{"formula": "Pt₂Al₉", "sg": "P2₁/c, #14", "case": "+1.5% isotropic strain within the (001) plane", "xc": "PBEsol", "calculated bandgap [eV]": 0.00}
{"formula": "α-cristobalite germanium dioxide", "xc": "PBEsol", "mean atomic volume [Å3/atom]": 14.9, "expt.": "GeO2 (P42/mnm): volume 9.26 Å³/atom (diffraction)"}
{"formula": "YIn₂N₃", "sg": "P3̄m1, #164", "xc": "LDA", "conduction-band effective mass [m0]": 0.11}
{"formula": "Mg₂HfSnO₆", "sg": "I4/m, #87", "xc": "HSE06@PBE", "calculated minimum direct band gap [eV]": 3.739}
{"formula": "L12 Fe₃Ge", "xc": "PBEsol", "Debye temperature from elastic constants [K]": 436.4}
{"formula": "ZrPtAs2Cl2", "sg": "P2/m", "xc": "r2SCAN+D3(BJ)", "shortest Cl–neighbor distance in the first coordination shell [Å]": 2.483, "longest Cl–neighbour distance in the first coordination sphere [Å]": 2.564}
{"formula": "YSc₂AlN₄", "sg": "I4/mmm, #139", "xc": "PET-OMat-S (machine-learned potential)", "remark": "without LO-TO splitting", "maximum zone-center phonon frequency (no LO-TO splitting) [cm-1]": 538}
{"formula": "CuNi₃Al₄", "sg": "P4/mmm, #123", "xc": "SevenNet-0 (machine-learned potential)", "ΔH_f [eV atom⁻¹]": -0.57}
{"formula": "MgTa2O6", "sg": "P42/mnm", "xc": "SevenNet-0 (machine-learned potential)", "ΔH_f [eV atom⁻¹]": -2.90}
{"formula": "TaWCo₃Cu", "sg": "R3m, #160", "xc": "MACE-MPA-0 (machine-learned potential)", "C44 [GPa]": 73.23}
{"formula": "Be₂Cd₃S₄Te", "sg": "I4̄m2, #119", "xc": "PET-OMat-S (machine-learned potential)", "lowest Γ-point phonon frequency excluding acoustic modes (imaginary reported as negative) [cm-1]": 25.52}
{"formula": "Ag₂GaAlO₄", "sg": "P6̄m2, #187", "xc": "MACE-MPA-0 (machine-learned potential)", "remark": "without LO-TO splitting", "maximum zone-center phonon frequency (no LO-TO splitting) [cm-1]": 659}
{"formula": "NbSi₂CGe₂", "sg": "Imm2, #44", "xc": "PBEsol", "calculated bandgap [eV]": 0.00}
{"formula": "SnSSe", "sg": "P6₃mc, #186", "case": "-0.75% isotropic strain within the (0001) plane", "xc": "r2SCAN+D3(BJ)", "calculated minimum direct band gap [eV]": 1.207}
{"formula": "IrNi₂Cu", "sg": "Cmcm, #63", "xc": "MACE-MPA-0 (machine-learned potential)", "energy difference ΔE with respect to the Pmmm ordered configuration [meV atom⁻¹]": -19.92}
{"formula": "cubic strontium titanate", "sg": "Pm3̄m, #221", "xc": "r²SCAN", "calculated minimum direct band gap [eV]": 2.680, "expt.": "smallest direct gap 3.75 eV (cubic perovskite, Γ-Γ)"}
{"formula": "Cd₂Ti₂P₃Cl₃", "sg": "C2/m, #12", "xc": "PBE+D3(BJ)", "conduction-band effective mass [m0]": 0.97}
{"formula": "WMo₂ReS₈", "sg": "P6̄m2, #187", "xc": "PBE+D3(BJ)", "unit cell dimension a [Å]": 3.147, "c [Å]": 24.02, "D_calc [g cm⁻³]": 6.596, "mean nearest-neighbour distance [Å]": 2.401}
{"formula": "Sc₄GeTe₇", "sg": "P3̄m1, #164", "xc": "LDA", "hole eff. mass (directional harmonic avg.) [m0]": 0.382}
{"formula": "NbFe6Ge6", "sg": "P6/mmm", "case": "+4.5% shear strain between [1-100] and [0001]", "xc": "PET-OMat-S (machine-learned potential)", "E(ε) − E(0) [meV atom⁻¹]": 5.944, "tangential stress [GPa]": 3.078}
{"formula": "Fe₂Co₃Ni₃", "sg": "R3̄m, #166", "xc": "PBEsol", "calculated bandgap [eV]": 0.00}
{"formula": "Ti₃V₃GaGe", "sg": "R3, #146", "xc": "PBE", "DOS within ~0.2 eV of E_F [states/eV per atom]": 1.739}
{"formula": "Cr₂MnSb₃", "sg": "P3̄m1, #164", "case": "+0.5% isotropic strain within the (0001) plane", "xc": "SevenNet-l3i5 (machine-learned potential)", "mean atomic volume [Å3/atom]": 20.4}
{"formula": "FeTaP2", "sg": "Pnma", "xc": "PBE", "magnetic moment per atom [μB/atom]": 0.01}
{"formula": "Zr₃SnS₈", "sg": "Imm2, #44", "case": "same cell size and shape as Mo₃SnS₈", "xc": "r2SCAN+D3(BJ)-ATM", "calculated bandgap [eV]": 0.00}
{"formula": "rutile-type ruthenium dioxide", "case": "-1.2% isotropic strain within the (001) plane", "xc": "PBEsol", "lattice strain perpendicular to the (001) planes [%]": 0.887}
{"formula": "NbWMo2S8", "sg": "P-6m2", "xc": "rVV10", "lowest Γ-point phonon frequency excluding acoustic modes (imaginary reported as negative) [cm-1]": 17.52}
{"formula": "Ru4Ge3Si", "sg": "R3", "case": "-1.5% biaxial strain in the (0001) plane", "xc": "PBEsol", "mean atomic volume [Å3/atom]": 13.5}
{"formula": "CdHg2Zn2S5", "sg": "Imm2", "case": "+1.5% biaxial strain in the (010) plane, other dimensions held", "xc": "PBE+D3(BJ)", "conduction-band effective mass [m0]": 0.08}
{"formula": "Ge₂Si", "sg": "I4/mmm, #139", "xc": "PET-OMat-S (machine-learned potential)", "mean atomic volume [Å3/atom]": 19.4}
{"formula": "BeMn₂GeO₄", "sg": "C222₁, #20", "xc": "PBE+U", "mean atomic volume [Å3/atom]": 13.1}
{"formula": "NbNi9Al2", "sg": "P4/mmm", "case": "+1.5% uniaxial strain along [100], other dimensions held", "xc": "optB88-vdW", "remark": "doubtful", "DOS within ~0.4 eV of E_F [states/eV per atom]": 0.543}